{"formula": "HfSe2 (hafnium diselenide)", "sg": "Pnma", "xc": "r2SCAN+D3(BJ)", "theoretical band gap [eV]": 0.52, "lab value": "HfSe2 (1T octahedral layered, P-3m1): band gap = 1.13 eV"}
{"formula": "K4Au2PBi", "sg": "Amm2", "xc": "PET-OMAD-S (machine-learned potential)", "remark": "without LO-TO splitting", "top optical phonon [cm-1]": 309}
{"formula": "Cu2ZnGeS4 (copper zinc germanium sulfide)", "sg": "Ama2", "case": "-3% biaxial strain in the (001) plane", "xc": "DFT (PBEsol)", "median energy of the optical transitions [eV]": 3.857, "energy relative to the unstrained cell [meV/atom]": 10.93, "mean in-plane stress, positive in tension [GPa]": -3.188}
{"formula": "Ti2W5", "sg": "C2/m", "xc": "HSE06 hybrid DFT", "energy of formation [eV/atom]": -0.02}
{"formula": "SnTeS4", "sg": "P-1", "case": "+0.5% biaxial strain in the (100) plane", "xc": "HSE06+D3(BJ)", "theoretical smallest direct gap [eV]": 1.490}
{"formula": "TiCo5", "sg": "F-43m", "xc": "EAM (force field)", "shear modulus (Hill average) [GPa]": 64.32, "Young's modulus (Hill average) [GPa]": 170.8, "elastic constant C11 [GPa]": 230.4, "elastic constant C12 [GPa]": 133.4, "elastic constant C44 [GPa]": 77.68, "Poisson's ratio (Hill average)": 0.328}
{"formula": "MoPt3", "sg": "Pm-3m", "case": "-0.75% biaxial strain in the (001) plane", "xc": "DFT-LDA", "net moment [μB/atom]": 0.00}
{"formula": "Y2NiAl4Ge2", "sg": "I4/mmm", "xc": "DFT (PBEsol)", "density [g/cm³]": 5.014, "mean distance to the nearest neighbour [Å]": 2.607, "lattice constant a [Å]": 4.109, "lattice constant c [Å]": 19.21, "mean distance from the Ni site to its 8 nearest neighbours [Å]": 2.431, "lab value": "a = 4.137 Å (polycrystal, powder XRD)"}
{"formula": "MoMnIrGe", "sg": "F-43m", "xc": "DFT (PBEsol)", "remark": "doubtful", "bulk modulus [GPa]": 248}
{"formula": "AgSbF4", "sg": "Pmn2_1", "xc": "DFT (PBEsol)", "remark": "doubtful", "hole mass (harmonic mean over directions) [m_e]": 5.529}
{"formula": "Cd2CrAl3O8", "sg": "R-3m", "case": "+2.25% shear strain between [11-20] and [0001]", "xc": "HSE06 hybrid DFT", "largest spin moment on one atom [μB]": 2.904, "energy relative to the unstrained cell [meV/atom]": 1.091, "shear stress [GPa]": 1.445}
{"formula": "FeSi (iron monosilicide)", "sg": "P6_3/mmc", "case": "started as wurtzite", "xc": "DFT-LDA", "remark": "doubtful", "energy relative to the P213 structure [meV/atom]": 933.3}
{"formula": "Pb4Cd2TeSSe4", "sg": "C2", "case": "-1.6% biaxial strain in the (100) plane", "xc": "EV93", "theoretical smallest direct gap [eV]": 0.772}
{"formula": "CaWSe4", "sg": "P2/c", "xc": "WC", "remark": "doubtful: it includes the strain energy of another functional's geometry", "energy of formation [eV/atom]": -0.72}
{"formula": "SbGaO3", "sg": "Pnma", "xc": "PET-OMat-S (machine-learned potential)", "remark": "without LO-TO splitting", "top optical phonon [cm-1]": 552}
{"formula": "C10H4Br2N4S4", "sg": "P2_1/c", "case": "at 4 GPa", "xc": "r2SCAN+D3(BJ)", "hole mass (harmonic mean over directions) [m_e]": 1.037}
{"formula": "HgI (mercurous iodide)", "sg": "I4/mmm", "case": "-1% biaxial strain in the (001) plane", "xc": "rev-vdW-DF2", "energy relative to the unstrained cell [meV/atom]": 0.671, "mean in-plane stress, positive in tension [GPa]": -0.290}
{"formula": "KAlZr2O6", "sg": "Pmmm", "xc": "r2SCAN meta-GGA", "density [g/cm³]": 3.986, "mean distance to the nearest neighbour [Å]": 2.023, "lattice constant a [Å]": 3.947, "lattice constant b [Å]": 4.104, "lattice constant c [Å]": 8.859, "mean distance from the K site to its 8 nearest neighbours [Å]": 2.824}
{"formula": "BaCuAs", "sg": "I4_1md", "xc": "HSE06 hybrid DFT", "theoretical band gap [eV]": 0.70}
{"formula": "Mg3Pb4S3Se4", "sg": "R3m", "xc": "DFT (PBEsol)", "lattice constant a [Å]": 4.024, "lattice constant c [Å]": 70.81, "density [g/cm³]": 6.592, "mean distance to the nearest neighbour [Å]": 2.824}
{"formula": "Pb3MoO6", "sg": "C2/m", "case": "-2% biaxial strain in the (001) plane", "xc": "r2SCAN meta-GGA", "volume [Å³/atom]": 15.2}
{"formula": "MoCo", "sg": "R-3m", "xc": "rSCAN", "remark": "not the ground state", "volume [Å³/atom]": 13.5}
{"formula": "C18H14N2S4", "sg": "P2_1/c", "case": "+1% biaxial strain in the (100) plane", "xc": "DD-r2SCANH", "theoretical smallest direct gap [eV]": 4.093}
{"formula": "Fe2Au3Ge", "sg": "P63/mmc", "xc": "PBEsol+SOC", "density of states within about 0.4 eV of the Fermi level [states/eV per atom]": 0.778, "largest spin moment on one atom [μB]": 3.021, "largest orbital moment on one atom, in size [μB]": 0.024}
{"formula": "LuFeSi", "sg": "P-62m", "xc": "HSE06 hybrid DFT", "remark": "doubtful: the cell isn't fully relaxed", "density of states within about 0.2 eV of the Fermi level [states/eV per atom]": 0.253, "spin polarisation near the Fermi level [%]": -32.98, "largest spin moment on one atom [μB]": 3.133, "energy relative to the Pnma structure [meV/atom]": -413.5}
{"formula": "MnPt6In", "sg": "P4/mmm", "xc": "r2SCAN meta-GGA", "net moment [μB/atom]": 0.57}
{"formula": "Hg3MgS4", "sg": "Amm2", "xc": "r2SCAN meta-GGA", "volume [Å³/atom]": 25.2}
{"formula": "Sr4Ag3Sn", "sg": "Pmm2", "xc": "HSE06 hybrid DFT", "density of states within about 0.2 eV of the Fermi level [states/eV per atom]": 0.499}
{"formula": "ullmannite-type IrBiS", "case": "-1.2% uniaxial strain along [001]", "xc": "DD-r2SCANH", "theoretical band gap [eV]": 1.25}
{"formula": "CaSn4Se5", "sg": "R-3m", "xc": "DFT (PBEsol)", "energy of formation [eV/atom]": -0.74}
{"formula": "V3As2", "sg": "P4/m", "case": "-4.5% biaxial strain in the (110) plane", "xc": "r2SCAN meta-GGA", "remark": "doubtful", "density of states within about 0.4 eV of the Fermi level [states/eV per atom]": 0.560, "spin polarisation near the Fermi level [%]": 14.75, "largest spin moment on one atom [μB]": 1.720}
{"formula": "BaIrF6 (barium hexafluoroiridate(IV))", "sg": "R-3m", "xc": "r2SCAN-L", "remark": "doubtful: it includes the strain energy of another functional's geometry", "energy of formation [eV/atom]": -2.59}